Computed values

When Li₄AgCuSb₂(11-20) surface (R3m, no. 160) (11.5 Å film) is calculated with DFT-PBE, the electron affinity (EA) is 3.44 eV.
We ran optB88-vdW on BaSrHf₂O₆ (Cmmm, no. 65) and found that its electron effective mass m* is 0.49 m_0.
When MoAsF (R3m, no. 160) is calculated with hybrid DFT (HSE06), the calculated band-gap energy is 1.86 eV.
When ScAlN₂(010) surface (Pna2₁, no. 33) (3.4 Å film) is calculated with DFT (r2SCAN), the surface energy per unit area is 1.73 J/m².
When Hf₄NbC₅(110) surface (I4/mmm, no. 139) (9.1 Å film) is calculated with DFT (r2SCAN), the work function φ is 3.75 eV.
When InGa₄AlSb₆ (Pm, no. 6) is calculated with DFT (LDA), the mean atomic volume is 28.9 A^3/atom.
When the (100) surface of ZrTiO4 (I-4m2) (3.9 Å film) is calculated with DFT-PBE, the calculated smallest valence-to-conduction band gap at the same k-point is 3.845 eV. Experimentally, bulk ZrTiO4 (alloy, Pbcn) has a band gap of 3.65 eV (diffuse reflectance at room temperature).
We ran DFT-PBEsol on the (100) surface of LiGaS2 (Pmn21) (9.5 Å film) and found that its surface energy per unit area is 0.40 J/m².